{"compound": "intermetallic Fe₃Sn", "space_group": "P6₃/mmc", "system": "non-spin-polarized", "method": "DFT-PBEsol", "lattice parameter a [Å]": 5.260, "c-axis lattice parameter [Å]": 4.116, "calculated density [g/cc]": 9.640, "average nearest-neighbor distance ⟨d_NN⟩ [Å]": 2.485, "experimental value": "Fe3Sn (Ni3Sn type, P63/mmc): a = 5.46 Å (high-temperature phase)"}
{"compound": "strontium calcium titanium oxide Sr₇CaTi₈O₂₄", "space_group": "Pm3̄m", "method": "DFT-PBE", "lattice parameter a [Å]": 7.869, "calculated density [g/cc]": 4.841, "average nearest-neighbor distance ⟨d_NN⟩ [Å]": 2.128, "minimum first-shell coordination distance d_min of Sr [Å]": 2.773, "maximum first-shell bond length around strontium [Å]": 2.803}
{"compound": "calcium palladium fluoride CaPdF₆", "space_group": "R3̄", "system": "(0001) plane strained biaxially by -3%", "method": "DFT-PBEsol", "lattice parameter a [Å]": 5.067, "c-axis lattice parameter [Å]": 14.88, "calculated density [g/cc]": 3.920, "average nearest-neighbor distance ⟨d_NN⟩ [Å]": 1.955, "minimum first-shell coordination distance d_min of F [Å]": 1.911, "maximum first-shell bond length around fluorine [Å]": 1.911, "experimental value": "unstrained CaPdF6 (LiSbF6 type, R-3): a = 5.19 Å, density 3.81 g/cm³ (X-ray)"}
{"compound": "BaCaRe2H18", "space_group": "P-3m1", "system": "+2.4% uniaxial strain along [0001]", "method": "DFT-PBE", "lattice parameter a [Å]": 5.010, "c-axis lattice parameter [Å]": 9.496, "calculated density [g/cc]": 4.568, "average nearest-neighbor distance ⟨d_NN⟩ [Å]": 1.785, "minimum first-shell coordination distance d_min of H [Å]": 1.673, "maximum first-shell bond length around hydrogen [Å]": 2.069}
{"compound": "Ge₃Ni₃PtSi", "space_group": "Pm", "system": "-0.8% axial strain in the [001] direction", "method": "DFT-PBE", "lattice parameter a [Å]": 5.439, "lattice parameter b [Å]": 3.528, "c-axis lattice parameter [Å]": 5.887, "calculated density [g/cc]": 9.071, "average nearest-neighbor distance ⟨d_NN⟩ [Å]": 2.378, "minimum first-shell coordination distance d_min of Pt [Å]": 2.458}
{"compound": "Au4Cu2Pd3Sn3", "space_group": "P3m1", "method": "DFT-PBE", "lattice parameter a [Å]": 4.152, "c-axis lattice parameter [Å]": 16.24, "calculated density [g/cc]": 10.89, "average nearest-neighbor distance ⟨d_NN⟩ [Å]": 2.616}
{"compound": "BaSrTi2O6", "space_group": "R3m", "method": "DFT (LDA)", "lattice parameter a [Å]": 5.514, "c-axis lattice parameter [Å]": 13.52, "calculated density [g/cc]": 5.831}
{"compound": "antifluorite magnesium plumbide", "system": "pressurized to 2 GPa", "method": "DFT-r2SCAN", "lattice parameter a [Å]": 6.724, "calculated density [g/cc]": 5.589, "average nearest-neighbor distance ⟨d_NN⟩ [Å]": 2.912, "minimum first-shell coordination distance d_min of Pb [Å]": 2.912, "maximum first-shell bond length around lead [Å]": 2.912, "volume strain ε_V [%]": -4.192, "experimental value": "Mg2Pb (Fm-3m) at ambient pressure: a = 6.836 Å (300 K); Mg2Pb (antifluorite, Fm-3m) at ambient pressure: density 5.1 g/cm³"}
{"compound": "manganese cobalt oxide Mn₂CoO₃", "space_group": "Immm", "method": "DFT-PBEsol", "lattice parameter a [Å]": 3.040, "lattice parameter b [Å]": 4.287, "c-axis lattice parameter [Å]": 8.922, "calculated density [g/cc]": 6.193, "average nearest-neighbor distance ⟨d_NN⟩ [Å]": 2.119, "minimum first-shell coordination distance d_min of Mn [Å]": 2.109}
{"compound": "nickel manganese vanadium oxide Ni₄MnVO₈", "space_group": "Imm2", "method": "PBE+U", "lattice parameter a [Å]": 6.005, "lattice parameter b [Å]": 6.049, "c-axis lattice parameter [Å]": 8.202}
{"compound": "As₂Ga₃InP₂", "space_group": "Pmm2", "system": "(001) plane strained biaxially by +0.5%", "method": "DFT-PBEsol", "lattice parameter a [Å]": 4.006, "lattice parameter b [Å]": 4.018, "c-axis lattice parameter [Å]": 11.30, "calculated density [g/cc]": 4.891, "average nearest-neighbor distance ⟨d_NN⟩ [Å]": 2.428, "minimum first-shell coordination distance d_min of As [Å]": 2.445}
{"compound": "Eu3Pd7BC", "space_group": "P63/mmc", "method": "PBE+U", "lattice parameter a [Å]": 5.640, "c-axis lattice parameter [Å]": 15.43}
{"compound": "intermetallic W₂Mo", "space_group": "P3̄m1", "method": "DFT-PBEsol", "lattice parameter a [Å]": 4.453, "c-axis lattice parameter [Å]": 2.726, "calculated density [g/cc]": 16.44, "average nearest-neighbor distance ⟨d_NN⟩ [Å]": 2.725, "minimum first-shell coordination distance d_min of W [Å]": 2.725, "maximum first-shell bond length around tungsten [Å]": 2.731}
{"compound": "cesium rubidium bismuth fluoride CsRbBi₂F₈", "space_group": "P2/m", "system": "(010) plane strained biaxially by -1%", "method": "DFT-PBEsol", "lattice parameter a [Å]": 7.171, "lattice parameter b [Å]": 4.212, "c-axis lattice parameter [Å]": 7.797, "calculated density [g/cc]": 5.842, "average nearest-neighbor distance ⟨d_NN⟩ [Å]": 2.392, "minimum first-shell coordination distance d_min of F [Å]": 2.225}
{"compound": "Pb3SiGe4", "space_group": "P3m1", "system": "+1.5% uniaxial strain along [1-100]", "method": "DFT-PBEsol", "lattice parameter a [Å]": 4.361, "c-axis lattice parameter [Å]": 14.17, "calculated density [g/cc]": 6.755, "average nearest-neighbor distance ⟨d_NN⟩ [Å]": 2.573, "minimum first-shell coordination distance d_min of Ge [Å]": 2.446, "maximum first-shell bond length around germanium [Å]": 2.700}
{"compound": "CsFeO₈S₂", "space_group": "P3̄m1", "method": "PBE+U", "lattice parameter a [Å]": 5.199, "c-axis lattice parameter [Å]": 8.733}
{"compound": "lead bismuth tantalum oxide Pb₂BiTaO₆", "space_group": "Pmm2", "system": "pressurized to 1.5 GPa", "method": "rev-vdW-DF2", "lattice parameter a [Å]": 3.941, "lattice parameter b [Å]": 7.938, "c-axis lattice parameter [Å]": 5.281, "calculated density [g/cc]": 9.050, "average nearest-neighbor distance ⟨d_NN⟩ [Å]": 2.090, "minimum first-shell coordination distance d_min of Bi [Å]": 2.221}
{"compound": "MnO₄Si", "space_group": "Cmmm", "system": "(001) plane strained biaxially by +0.5%", "method": "DFT-PBE", "lattice parameter a [Å]": 6.194, "lattice parameter b [Å]": 6.216, "c-axis lattice parameter [Å]": 2.748, "calculated density [g/cc]": 4.615, "average nearest-neighbor distance ⟨d_NN⟩ [Å]": 1.818, "minimum first-shell coordination distance d_min of Mn [Å]": 1.872}
{"compound": "intermetallic WMo", "space_group": "Cmm2", "method": "DFT (LDA)", "lattice parameter a [Å]": 3.118, "lattice parameter b [Å]": 4.406, "c-axis lattice parameter [Å]": 17.68, "calculated density [g/cc]": 15.30, "average nearest-neighbor distance ⟨d_NN⟩ [Å]": 2.697, "shortest interatomic distance involving W [Å]": 2.699}
{"compound": "carbon", "space_group": "Fd3̄m", "system": "pressurized to 12 GPa", "method": "DFT-r2SCAN", "lattice parameter a [Å]": 3.533, "calculated density [g/cc]": 3.618, "average nearest-neighbor distance ⟨d_NN⟩ [Å]": 1.530, "minimum first-shell coordination distance d_min of C [Å]": 1.530, "maximum first-shell bond length around carbon [Å]": 1.530, "volume strain ε_V [%]": -2.513, "experimental value": "C (diamond, Fd-3m) at ambient pressure: a = 3.567 Å (298 K, natural specimen, X-ray diffraction), density 3.515 g/cm³ (298 K)"}
{"compound": "intermetallic LaHg₂", "space_group": "P6/mmm", "system": "(0001) plane strained biaxially by -2%", "method": "DFT-PBE", "lattice parameter a [Å]": 4.984, "c-axis lattice parameter [Å]": 3.713, "calculated density [g/cc]": 11.23, "average nearest-neighbor distance ⟨d_NN⟩ [Å]": 3.060, "minimum first-shell coordination distance d_min of La [Å]": 3.424, "maximum first-shell bond length around lanthanum [Å]": 3.713, "experimental value": "unstrained LaHg2 (AlB2 type, P6/mmm): a = 4.958, c = 3.64 Å"}
{"compound": "cesium potassium chloride CsKCl₂", "space_group": "R3̄m", "system": "(0001) plane strained biaxially by -0.5%", "method": "DFT-PBEsol", "lattice parameter a [Å]": 4.603, "c-axis lattice parameter [Å]": 23.09, "calculated density [g/cc]": 2.856, "average nearest-neighbor distance ⟨d_NN⟩ [Å]": 3.227, "minimum first-shell coordination distance d_min of K [Å]": 3.168, "maximum first-shell bond length around potassium [Å]": 3.168}
{"compound": "cobalt nickel oxide CoNi₃O₆", "space_group": "Pm", "method": "PBE+U", "lattice parameter a [Å]": 5.922, "lattice parameter b [Å]": 2.987, "c-axis lattice parameter [Å]": 5.957, "angle β between the conventional lattice vectors a and c [deg]": 107.4}
{"compound": "TaSiC2", "space_group": "P3m1", "system": "+0.5% biaxial strain in the (0001) plane", "method": "DFT-PBE", "lattice parameter a [Å]": 3.237, "c-axis lattice parameter [Å]": 16.52, "calculated density [g/cc]": 7.742, "average nearest-neighbor distance ⟨d_NN⟩ [Å]": 1.971, "minimum first-shell coordination distance d_min of Ta [Å]": 2.048, "maximum first-shell bond length around tantalum [Å]": 2.167}
{"compound": "vanadium dioxide", "space_group": "Pmc2₁", "system": "(001) plane strained biaxially by +4.5%", "method": "DFT-PBE", "remark": "not the ground state", "lattice parameter a [Å]": 3.121, "lattice parameter b [Å]": 4.464, "c-axis lattice parameter [Å]": 9.754, "calculated density [g/cc]": 4.054, "average nearest-neighbor distance ⟨d_NN⟩ [Å]": 1.845, "minimum first-shell coordination distance d_min of V [Å]": 1.790, "experimental value": "unstrained VO2 (P21/c): density 4.65 g/cm³ (specific gravity)"}
{"compound": "strontium zirconium titanium oxide Sr₂ZrTiO₆", "space_group": "I4/m", "method": "DFT-PBEsol", "lattice parameter a [Å]": 5.618, "c-axis lattice parameter [Å]": 8.085, "calculated density [g/cc]": 5.340, "average nearest-neighbor distance ⟨d_NN⟩ [Å]": 2.099, "minimum first-shell coordination distance d_min of Zr [Å]": 2.078, "maximum first-shell bond length around zirconium [Å]": 2.078}
{"compound": "CuZnSe2", "space_group": "R3m", "method": "DFT-r2SCAN", "lattice parameter a [Å]": 3.915, "c-axis lattice parameter [Å]": 19.36, "calculated density [g/cc]": 5.558, "average nearest-neighbor distance ⟨d_NN⟩ [Å]": 2.396}
{"compound": "intermetallic MnPd₂", "space_group": "Pnma", "system": "+1% axial strain in the [001] direction", "method": "DFT-PBEsol", "lattice parameter a [Å]": 5.402, "lattice parameter b [Å]": 3.902, "c-axis lattice parameter [Å]": 8.120, "calculated density [g/cc]": 10.39, "average nearest-neighbor distance ⟨d_NN⟩ [Å]": 2.657, "minimum first-shell coordination distance d_min of Pd [Å]": 2.647}
{"compound": "Na2SrV4O12", "space_group": "P4/nbm", "system": "-1.5% uniaxial strain along [110]", "method": "DFT-PBEsol", "lattice parameter a [Å]": 10.50, "c-axis lattice parameter [Å]": 5.022, "calculated density [g/cc]": 3.178, "average nearest-neighbor distance ⟨d_NN⟩ [Å]": 1.807, "minimum first-shell coordination distance d_min of V [Å]": 1.651, "maximum first-shell bond length around vanadium [Å]": 1.797, "experimental value": "unstrained Na2SrV4O12 (P4/nbm): a = 10.634, c = 4.962 Å (diffraction)"}
{"compound": "AsClLi₂", "space_group": "P6̄m2", "system": "pressurized to 6 GPa", "method": "DFT-PBEsol", "lattice parameter a [Å]": 3.604, "c-axis lattice parameter [Å]": 11.17, "calculated density [g/cc]": 3.284, "average nearest-neighbor distance ⟨d_NN⟩ [Å]": 2.422, "minimum first-shell coordination distance d_min of As [Å]": 2.278, "maximum first-shell bond length around arsenic [Å]": 2.615}
{"compound": "manganese cobalt copper antimonide Mn₂CoCuSb₂", "space_group": "P4̄m2", "method": "DFT-PBEsol", "lattice parameter a [Å]": 4.120, "c-axis lattice parameter [Å]": 5.926, "calculated density [g/cc]": 7.855, "average nearest-neighbor distance ⟨d_NN⟩ [Å]": 2.514, "minimum first-shell coordination distance d_min of Co [Å]": 2.501, "maximum first-shell bond length around cobalt [Å]": 2.502}
{"compound": "AsGa₂P", "space_group": "F4̄3m", "method": "DFT-PBEsol", "lattice parameter a [Å]": 11.10, "calculated density [g/cc]": 4.772, "average nearest-neighbor distance ⟨d_NN⟩ [Å]": 2.384}